Simulation summary

Cu3Li (I4/mmm), (001) face by DFT (r2SCAN) => surface energy 1.36 J m-2
P6_3mc CdSe (10-10)/F-43m CdTe (110) by r2SCAN+rVV10 => work of separation 0.259 J m-2, closest atomic contact across the interface 2.79 Å, dipole potential step across the interface 0.321 eV
P-3c1 Mg4Ta2O9 (0001)/P6_3mc AlN (10-10) heterointerface by r2SCAN+rVV10 with HSE06 band edges => barrier height for holes going from Mg4Ta2O9 to AlN -1.99 eV, barrier height for electrons going from AlN to Mg4Ta2O9 -1.74 eV
In2Se3-oct on SnSb2Te4 by HSE06 with r2SCAN's spin-orbit shift (remark: unreliable, as it has next to no gap) => theoretical bandgap of SnSb2Te4 0.585 eV, theoretical bandgap of In2Se3-oct 1.50 eV
F-43m AlAs (100)/I-4 Cu2ZnSnS4 (001) heterointerface, lattice match 2 by r2SCAN+rVV10 with HSE06 band edges => barrier height for holes going from AlAs to Cu2ZnSnS4 -0.0143 eV, barrier height for electrons going from Cu2ZnSnS4 to AlAs 0.636 eV
P-3m1 Pr2O2S(0001) on Pnma YF3(101) by r2SCAN+rVV10 with HSE06 band edges (remark: 4f levels left out) => barrier height for holes going from Pr2O2S to YF3 4.36 eV, barrier height for electrons going from YF3 to Pr2O2S -2.08 eV
F-43m BeS (110)/P2_1/c TaON (100) by r2SCAN+rVV10 => work of separation 1.60 J m-2, closest atomic contact across the interface 1.60 Å, dipole potential step across the interface 0.634 eV
ML SnSe on an Au (100) electrode by r2SCAN+rVV10 with HSE06 band edges (remark: this method failed a lab check: a barrier's change between two contacts, against spectra) => n-type barrier height 0.909 eV, p-type barrier height 0.636 eV
ML ZrNCl on an Ir (100) electrode by r2SCAN+rVV10 => work of separation without relaxation 0.413 J m-2, interfacial separation d_int 3.15 Å, work function Φ of the contact 5.74 eV, vacuum-level shift ΔE_vac upon sheet adsorption -0.765 eV
R-3m RbYS2 (10-14) with a Fm-3m TiN (100) overlayer by r2SCAN+rVV10 with HSE06 band edges (remark: this method failed a lab check: a barrier's change between two metals on one substrate) => n-type barrier height 0.515 eV, p-type barrier height 2.71 eV
Im-3m Na (111)/Fm-3m Au (111) by r2SCAN+rVV10 => work of separation 1.50 J m-2, closest atomic contact across the interface 2.84 Å, work function difference (Na minus Au) -2.50 eV
wurtzite cadmium telluride by r2SCAN+rVV10 => mean atomic volume 34.7 Å3/atom [expt.: CdTe (F-43m): volume = 34.01 Å³/atom (diffraction)]
Ga(010) on HfO2(101) (tetragonal zirconia structure) by r2SCAN+rVV10 => equilibrium interface separation d_eq 1.71 Å
W (110) coating on anti-CdI2-structured Ta2C (01−12) by r2SCAN+rVV10 => work of separation 4.34 J m-2, work of adhesion (limited to the metal's work of cohesion) 4.34 J m-2, angle of contact 83.7 deg, equilibrium interface separation d_eq 2.07 Å
I4/mmm Ba2HfS4(001) on F-43m GaAs(100) by r2SCAN+rVV10 => work of separation 0.574 J m-2, closest atomic contact across the interface 2.37 Å, dipole potential step across the interface -1.91 eV
Fm-3m YN (100) with a P6_3/mmc Re (0001) overlayer by r2SCAN+rVV10 with HSE06 band edges (remark: this method failed a lab check: a barrier's change between two metals on one substrate) => n-type barrier height -0.143 eV, p-type barrier height 1.21 eV
LiGeS2 (P-1) by DFT (r2SCAN) => mean atomic volume 21.2 Å3/atom
Pnma SnS (100)/R-3m KDyS2 (10-14), lattice match 2 by r2SCAN+rVV10 => work of separation 0.389 J m-2, closest atomic contact across the interface 2.96 Å, dipole potential step across the interface 0.441 eV
Fm-3m Ar (110)/Pca2_1 ZrO2 (100) heterointerface, lattice match 4 by r2SCAN+rVV10 with HSE06 band edges => barrier height for holes going from Ar to ZrO2 -2.68 eV, barrier height for electrons going from ZrO2 to Ar 2.23 eV
Nb6SbSn (Pm-3) by DFT (r2SCAN) => ΔH_f -0.30 eV atom⁻¹
P63/mmc Cr2AlC(0001) on P63/mmc Ta3AlC2(0001) by r2SCAN+rVV10 => work of separation 5.88 J m-2, closest atomic contact across the interface 2.48 Å, work function difference (Cr2AlC minus Ta3AlC2) -0.243 eV
Fm-3m Pb (110)/Pnnm CaCl2 (010) by r2SCAN+rVV10 => closest atomic contact across the interface 3.13 Å, dipole potential step across the interface -0.475 eV
P4/mmm NbRu (101)/F-43m YNiSb (110), lattice match 2 by r2SCAN+rVV10 => closest atomic contact across the interface 2.45 Å, dipole potential step across the interface 0.978 eV
Fm-3m BaTe (100)/I-42d CuInSe2 (110) by r2SCAN+rVV10 => work of separation 0.436 J m-2, closest atomic contact across the interface 2.65 Å, dipole potential step across the interface -1.13 eV